Calculated properties

Crystal & Space group & Case & expt. & Functional & Remark & Computed band gap [eV] \\
\hline
PdNiGe2 & Pmn21 & 2 + 2 superlattice & - & PBEsol & - & 0.00 \\
wurtzite AlSb & P63mc & - & AlSb (phase not stated): band gap = 1.65 eV (77 K, indirect) & HSE06 & - & 1.54 \\
Al2Tl2SSe3 & P3m1 & - & - & HSE06 & - & 1.32 \\
ScSbTe3 & - & sheet, two layers, parallel, Te over Sb & - & PBE+D3(BJ) & doubtful: the gap is so narrow that the bands may be crossed or inverted & 0.08 \\
Cd3Zn3S2Se2Te2 & Pm & 1 + 1 superlattice & - & HSE06 & - & 1.43 \\
Ti4CN & I-4m2 & - & - & LDA & - & 0.00 \\
SnCuAu & I4/mmm & - & - & LDA & - & 0.00 \\
HfZrNb2Se8 & P2/m & - & - & r²SCAN+D3(BJ) & - & 0.00 \\
HfTi & P-6m2 & 1 + 1 superlattice & - & WC & - & 0.00 \\
GaSe & - & nanosheet & - & PBE+D3(BJ) & - & 2.05 \\
WS2 & - & nanosheet, two layers, parallel, S over W & - & PW91 & - & 1.36 \\
GaAlO3 & Cm & 1 + 1 superlattice & GaAlO3 (alloy, R-3c): band gap = 6.45 eV (film, XPS energy-loss onset) & GW (G0W0@PBE) & - & 5.82 \\
GeC & - & nanosheet & - & LDA & - & 2.09 \\
SnInAu3Ag3 & P-6m2 & 1 + 1 superlattice & - & r²SCAN & - & 0.00 \\
NbTaNa2O6 & R3 & - & - & HSE06 & - & 4.05 \\
GeBiSbTe4 & - & nanosheet, two layers, parallel, Te over Ge & - & r²SCAN+rVV10 & - & 0.15 \\
Al2TeSe & - & nanosheet, two layers, turned 180°, Se over Te & - & PBEsol+D3(BJ) & - & 1.29 \\
Ge2STe & Pmc21 & - & - & r²SCAN & - & 0.95 \\
BiAg2Li4Sb & P-4m2 & 1 + 1 superlattice & - & r²SCAN & - & 0.00 \\
PbSrPI & - & nanosheet & - & r²SCAN+rVV10 & - & 1.39 \\
InTe & - & nanosheet, two layers, parallel, Te over a hollow & - & LDA & - & 0.84 \\
La2SbO2 & I4/mmm & - & La2SbO2 (anti-ThCr2Si2 type tetragonal, I4/mmm): band gap = 0.17 eV (film, optical absorption) & PBEsol & - & 0.00 \\
WHfS2Se2 & P3m1 & 1 + 1 superlattice & - & PBE+D3(BJ) & - & 0.00 \\
NbTaY2O8 & P-4m2 & 2 + 2 superlattice & - & HSE06@PBE & - & 3.81 \\
Be2IBr3 & Cm & - & - & TASK & - & 6.87 \\
CdMgSi2As2P2 & P-4 & 2 + 2 superlattice & - & LDA & - & 1.37 \\
TaS2 & - & nanosheet, two layers, parallel, S over Ta & - & r²SCAN+rVV10 & - & 0.00 \\
MoSe2 & - & nanosheet, two layers, turned 180°, Se over Se & - & LDA & - & 1.38 \\
InS & - & sheet, two layers, parallel, S over S & - & HSE06@PBE & - & 2.34 \\
PtAg & Pmmm & 3 + 3 superlattice & - & PBEsol & - & 0.00 \\
PtIr & R-3m & 1 + 1 superlattice & - & LDA (VWN) & - & 0.00 \\
ZrHfSiGeO8 & I-4 & 1 + 1 superlattice & - & AM05 & - & 4.31 \\